DFT results

crystal & space group & case & theory & remark & result & experimental value \\
\hline
tetragonal strontium ruthenium niobium oxide Sr2RuNbO6 & P4/mmm & - & MACE-MPA-0 (machine-learned potential) & - & mean atomic volume 13.3 Å³/atom & - \\
orthorhombic tungsten molybdenum silicide W2MoSi6 & C222 & -2% biaxial strain in the (001) plane & GGA-PBEsol & - & maximum first-shell W–neighbour separation r_max 2.609 Å; strain perpendicular to the (001) plane 1.339 % & - \\
anatase TiO2 & I41/amd & -3% biaxial strain in the (100) plane, other dimensions held & GFN1-xTB (tight binding) & - & calculated min. direct gap 1.679 eV & unstrained TiO2 (anatase, I41/amd): smallest direct gap 3.5 eV \\
Sc2O2S & I4/mmm & - & GGA-PBE & - & harmonic average of the effective mass of holes over crystal directions 0.638 m₀ & - \\
AuGaF4 & Cmmm & - & LDA & - & lowest zone-center optical phonon frequency (negative if imaginary) -78.96 cm^-1 & - \\
W2Se3S & - & sheet & Stillinger-Weber (force field) & without LO-TO splitting & ω_max(Γ) 456 cm^-1 & - \\
W2Mo2STe7 & - & two-dimensional structure & PBE+D3(BJ) & - & near-Fermi-level density of states (DOS, window half-width ≈ 0.2 eV) 0.294 states/eV per atom & - \\
Nb3Si & Pm-3m & - & GGA-PBEsol & - & unit-cell parameter a 4.025 Å; crystallographic density D_x 7.816 g/cm³; average nearest-neighbor distance ⟨d_NN⟩ 2.846 Å & a = 4.22 Å (diffraction); Nb3Si (Ni3P type): density 7.3 g/cm³ \\
calcite-type VBO3 & - & spins ferromagnetic & AM05 & - & calculated energy gap 0.00 eV & - \\
hcp Cd & - & - & GGA-PBEsol & - & near-Fermi-level density of states (DOS, window half-width ≈ 0.2 eV) 0.223 states/eV per atom; average Fermi velocity 13.40 10⁵ m/s & - \\
trigonal Si2SeCTe5 & P3m1 & at 1 GPa & rev-vdW-DF2 & - & unit-cell parameter a 3.924 Å; unit cell dimension c 16.19 Å; crystallographic density D_x 6.038 g/cm³; average nearest-neighbor distance ⟨d_NN⟩ 2.716 Å; shortest Te nearest-neighbour distance 2.475 Å; maximum first-shell Te–neighbour separation r_max 3.003 Å & - \\
hexagonal BaAlGa intermetallic & P-6m2 & - & r²SCAN & - & calculated energy gap 0.00 eV & - \\
tetragonal cadmium aluminum indium telluride CdAlInTe4 & I-4 & at 3 GPa & HSE06@PBE & - & calculated min. direct gap 1.639 eV & - \\
monoclinic niobium antimonide NbSb2 & C2/m & - & rSCAN & - & near-Fermi-level density of states (DOS, window half-width ≈ 0.4 eV) 0.214 states/eV per atom & - \\
TaWS4 & P-6m2 & - & PET-MAD-S 1.6 (machine-learned potential) & doubtful: it includes the strain energy of another functional's geometry & formation energy -1.07 eV atom⁻¹ & - \\
orthorhombic tungsten molybdenum rhenium sulfide W2MoReS8 & Pmm2 & -0.75% uniaxial strain along [100] & PBE+D3(BJ) & - & mean atomic volume 17.2 Å³/atom & - \\
Pb3C2Ge & P63mc & - & TPSS & - & near-Fermi-level density of states (DOS, window half-width ≈ 0.4 eV) 0.306 states/eV per atom & - \\
cubic PtInAl intermetallic & F-43m & - & GGA-PBE & - & formation energy -0.59 eV atom⁻¹ & - \\
monoclinic NaH2PO3Te & Cm & - & GGA-PBEsol & doubtful & harmonic average of the effective mass of holes over crystal directions 1.110 m₀ & - \\
monoclinic barium cobalt phosphide Ba2CoP3 & P21/c & - & GGA-PBE & - & unit-cell parameter a 6.493 Å; cell parameter along the b axis 6.929 Å; unit cell dimension c 12.95 Å; β (conventional cell) 90.40 ° & - \\
cubic potassium gallium oxide KGaO2 & Fd-3m & at 5 GPa & r²SCAN & - & unit-cell parameter a 8.197 Å; crystallographic density D_x 3.397 g/cm³; average nearest-neighbor distance ⟨d_NN⟩ 2.181 Å; mean K-site bond distance (CN = 20) 3.459 Å & KGaO2 (Pbca) at ambient pressure: density 3.78 g/cm³ \\
monoclinic gallium aluminum oxide GaAlO3 & Cm & - & GGA-PBE & - & unit-cell parameter a 12.22 Å; cell parameter along the b axis 3.011 Å; unit cell dimension c 5.772 Å; crystallographic density D_x 4.657 g/cm³; average nearest-neighbor distance ⟨d_NN⟩ 1.842 Å; β (conventional cell) 103.8 ° & - \\
tetragonal Fe4Ni intermetallic & I4/mmm & - & GGA-PBEsol & - & magnetic moment per atom 2.16 μB/atom & Fe0.8Ni0.2 (alloy): saturation moment per atom 2.22 μB \\
rutile NbO2 & P42/mnm & - & PET-OMat-S (machine-learned potential) & - & lowest zone-center optical phonon frequency (negative if imaginary) 96.53 cm^-1 & - \\
cubic GeZrO3 & Pm-3m & at 6 GPa & GGA-PBEsol & - & unit-cell parameter a 4.047 Å; crystallographic density D_x 5.309 g/cm³; average nearest-neighbor distance ⟨d_NN⟩ 2.191 Å; mean Ge-site bond distance (CN = 12) 2.861 Å & - \\
CdGeSe2 & P-6m2 & - & rVV10 & doubtful & near-Fermi-level density of states (DOS, window half-width ≈ 0.2 eV) 0.495 states/eV per atom & - \\
orthorhombic ruthenium manganese sulfide RuMnS4 & Cmmm & - & GGA-PBE & not the ground state & near-Fermi-level density of states (DOS, window half-width ≈ 0.2 eV) 0.796 states/eV per atom; spin polarization P close to the Fermi level 10.35 %; maximum local spin moment 2.355 Bohr magnetons & - \\
rhombohedral lithium hafnium oxide Li8HfO6 & R-3 & - & GGA-PBE & doubtful & electron band mass 1.52 m₀ & - \\
NbAsI & Cm & -3% uniaxial strain along [100] & PET-OMat-S (machine-learned potential) & - & strain energy 3.886 meV/atom; axial stress under uniaxial loading (tensile positive) -1.300 GPa & - \\
trigonal titanium niobium aluminum carbide Ti3Nb3Al2C4 & P3m1 & -2% uniaxial strain along [11-20] & GGA-PBEsol & - & average lateral strain 0.475 % & - \\
monoclinic GeSi6C & Pm & +2.4% uniaxial strain along [010], other dimensions held & GGA-PBEsol & - & calculated energy gap 0.00 eV & - \\
wurtzite CdTe & - & - & MACE-MPA-0 (machine-learned potential) & without LO-TO splitting & ω_max(Γ) 131 cm^-1 & CdTe (F-43m): highest zone-centre phonon 141 cm⁻¹ (Raman scattering) \\